Q: What does r²SCAN+rVV10 give for La2CdSi2 (Immm)?
A: The volume is 24.7 Å³ per atom.

Q: What does r²SCAN+rVV10 give for Ca2LaNbO6 (R3) (biaxial ε∥ = +2%, (0001) plane)?
A: The volume is 14.5 Å³ per atom.

Q: What does TM give for W3Si4 (I4/mmm)?
A: The volume is 13.7 Å³ per atom.

Q: What does r²SCAN give for ordered Hg0.75Zn0.25Te (Amm2) (at p = 2 GPa)?
A: The volume is 32.2 Å³ per atom.

Task: estimate the GGA-PBEsol result for WRhNi4 (F-43m).
Answer: volume 11.5 Å³ per atom

Q: What does r²SCAN give for Nb2IrPt5 (I4/mmm) (-1% uniaxial strain along [100])?
A: The volume is 15.5 Å³ per atom.

Task: estimate the GGA-PBEsol result for Pt3Al (R-3m).
Answer: volume 14.5 Å³ per atom

Task: estimate the GGA-PBEsol result for Pb2MgSe2Te (Immm).
Answer: volume 27.3 Å³ per atom

Q: What does PET-OMat-S+D3(BJ) (machine-learned potential) give for magnesium indium telluride (MgIn2Te4) (I-42m)?
A: The volume is 34.3 Å³ per atom.

Q: What does HSE give for Y2PtAg (Amm2)?
A: The volume is 23.4 Å³ per atom.

Task: estimate the GGA-PBEsol result for potassium hexafluoroplatinate (K2PtF6) (Fm-3m).
Answer: volume 15.8 Å³ per atom
As measured, K2PtF6 (P-3m1) has a volume of 14.81 Å³/atom (diffraction).

Q: What does AM05 give for WRu3Co2 (P-6m2)?
A: The volume is 12.7 Å³ per atom.

Task: estimate the r²SCAN result for Na2CuRhCl6 (R3).
Answer: volume 22.7 Å³ per atom

Q: What does GFN1-xTB (tight binding) give for NbMoS3Se (P3m1) (+0.75% [11-20] uniaxial strain) (remark: doubtful: it relaxed to a cell whose proportions differ from the given one's by over 8%)?
A: The volume is 17.4 Å³ per atom.

Q: What does Stillinger-Weber (force field) give for CdHgZnSe3 (Cc)?
A: The volume is 26.1 Å³ per atom.

Q: What does GGA-PBEsol give for La4Ti3O12 (R-3) (biaxial ε∥ = -1.2%, (11-20) plane)?
A: The volume is 11.9 Å³ per atom.
As measured, unstrained La4Ti3O12 (R-3) has a volume of 12.33 Å³/atom (diffraction).

Task: estimate the PET-OMat-S (machine-learned potential) result for MoNb5N6 (P-62m).
Answer: volume 10.8 Å³ per atom

Q: What does HISS give for CsScS2 (R3m)?
A: The volume is 25.7 Å³ per atom.

Task: estimate the PET-OMat-S+D3(BJ) (machine-learned potential) result for HfZrN2O (I4mm).
Answer: volume 17.4 Å³ per atom

Task: estimate the r²SCAN result for Ga6AlAs7 (I-4m2).
Answer: volume 22.8 Å³ per atom

Q: What does revTPSS give for La2Rh3Pt (R-3m)?
A: The volume is 18.5 Å³ per atom.

Q: What does MACE-MPA-0 (machine-learned potential) give for La2EuCaMg2 (I4/mmm)?
A: The volume is 34.7 Å³ per atom.

Task: estimate the MACE-MPA-0 (machine-learned potential) result for defect stannite zinc selenogallate.
Answer: volume 25.2 Å³ per atom

Task: estimate the CHGNet 0.3.0 (machine-learned potential) result for zinc monoxide (ZnO) (I4cm) (biaxial ε∥ = -3%, (110) plane).
Answer: volume 13.4 Å³ per atom
Measurements on unstrained ZnO (P63mc) find a volume of 11.90 Å³/atom (298 K, diffraction).